First-principles data

PBE run on copper magnesium tin sulfide (Cu₂MgSnS₄) (space group P3̄m1, trigonal), at p = 2 GPa finished: volume per atom = 22 Å^3/atom
PET-MAD-S 1.6+D3(BJ) (machine-learned potential) run on double perovskite Ba₂ZnMoO₆, at p = 4 GPa finished: volume per atom = 13 Å^3/atom
EAM (force field) run on Fe₅Co₄Ni (space group Cmmm, orthorhombic), under biaxial strain of +1.6% in the (001) plane finished: volume per atom = 11 Å^3/atom
PBEsol run on Sr3CaSi8 (space group R32) finished: volume per atom = 23 Å^3/atom
MACE-MPA-0 (machine-learned potential) run on NaCuO (space group P4/mmm, tetragonal) finished: volume per atom = 15 Å^3/atom; vs observed: NaCuO (I4/m): volume 15.31 Å³/atom (diffraction)
WC run on Ag₃Sn (space group Fm3̄m, cubic) finished: volume per atom = 19 Å^3/atom; vs observed: Ag3Sn (Pmmn): volume 18.49 Å³/atom (diffraction)
PET-OMAD-S (machine-learned potential) run on HfWO₅ (space group Pm, monoclinic), uniaxial [001] strain of -1.2% finished: volume per atom = 14 Å^3/atom
PBEsol run on TaVO₅ (space group Pmn2₁, orthorhombic) finished: volume per atom = 13 Å^3/atom; vs observed: TaVO5 (Pnma): volume 16.19 Å³/atom (diffraction)
PBEsol run on IrCuAl₆ (space group P6̄m2, hexagonal) finished: volume per atom = 15 Å^3/atom
CHGNet 0.3.0+D3(BJ) (machine-learned potential) run on LaBiAl₂O₆ (space group R32, rhombohedral), under biaxial strain of -1.5% in the (0001) plane finished: volume per atom = 11 Å^3/atom
PBEsol run on Mg2GeO4 (space group Fd-3m), -1% biaxial strain in the (110) plane finished: volume per atom = 10 Å^3/atom; vs observed: unstrained Mg2GeO4 (Fd-3m): volume 10.01 Å³/atom (diffraction)
PBE+D3(BJ) run on ordered InP₀.₂As₀.₈ (space group I4̄, tetragonal), uniaxial [100] strain of -1% finished: volume per atom = 28 Å^3/atom
PBEsol run on Ba₃HfNb₂O₉ (space group P4/mmm, tetragonal), at p = 3 GPa finished: volume per atom = 14 Å^3/atom
PBE run on NaLaZr₂O₆ (space group P4/mmm, tetragonal), at p = 12 GPa finished: volume per atom = 13 Å^3/atom
r2SCAN run on SrPb3 (space group Pm-3m), +1% biaxial strain in the (111) plane finished: volume per atom = 32 Å^3/atom; vs observed: unstrained SrPb3 (P4/mmm): volume 30.84 Å³/atom (diffraction)
PBE run on kappa-alumina, under biaxial strain of -1.2% in the (010) plane finished: volume per atom = 9 Å^3/atom; vs observed: unstrained Al2O3 (Pna21): volume 8.97 Å³/atom (diffraction)
PBE+D3(BJ) run on Ga₂AlAs₃ (space group P3m1, trigonal) finished: volume per atom = 23 Å^3/atom
PBEsol run on low quartz (silica) finished: volume per atom = 13 Å^3/atom; vs observed: volume 12.58 Å³/atom (diffraction)
SCAN run on RhCu (space group P6̄m2, hexagonal), under biaxial strain of +1% in the (0001) plane finished: volume per atom = 13 Å^3/atom
PBEsol run on MgZn₅Se₃Te₃ (space group P3m1, trigonal) finished: volume per atom = 26 Å^3/atom
PET-OMat-S (machine-learned potential) run on Fe₄Co₃Ni (space group Im3̄m, cubic) finished: volume per atom = 11 Å^3/atom
PET-OMat-S (machine-learned potential) run on Ge₂GaSbTe₅ (space group Cm, monoclinic) finished: volume per atom = 33 Å^3/atom
optB88-vdW run on K2CuAs (space group Cmcm), at 4.5 GPa finished: volume per atom = 24 Å^3/atom
vdW-DF-cx run on ZrSeTe (space group P6₃mc, hexagonal) finished: volume per atom = 28 Å^3/atom
PET-OMAD-S (machine-learned potential) run on SrCaW2Se6 (space group P4/mmm) finished: volume per atom = 24 Å^3/atom
PBE run on orthorhombic barium bromide (space group Pnma, orthorhombic) finished: volume per atom = 36 Å^3/atom; vs observed: volume 33.90 Å³/atom (diffraction)
SevenNet-l3i5 (machine-learned potential) run on CuIrNiAl (space group R3m, rhombohedral) finished: volume per atom = 13 Å^3/atom
PBE run on Ga₃PSb₂ (space group I4̄m2, tetragonal) finished: volume per atom = 27 Å^3/atom
PBE+D3(BJ) run on Cd2Hg2SeSTe2 (space group Pmm2) finished: volume per atom = 31 Å^3/atom
SCAN run on Fe7Ru (space group P-6m2), at 8 GPa (remark: doubtful) finished: volume per atom = 10 Å^3/atom
r2SCAN run on RuIr (space group P4/mmm, tetragonal) finished: volume per atom = 14 Å^3/atom
PET-MAD-S 1.6 (machine-learned potential) run on Hf2Ti3NbN6 (space group C2/m), +2% biaxial strain in the (001) plane finished: volume per atom = 11 Å^3/atom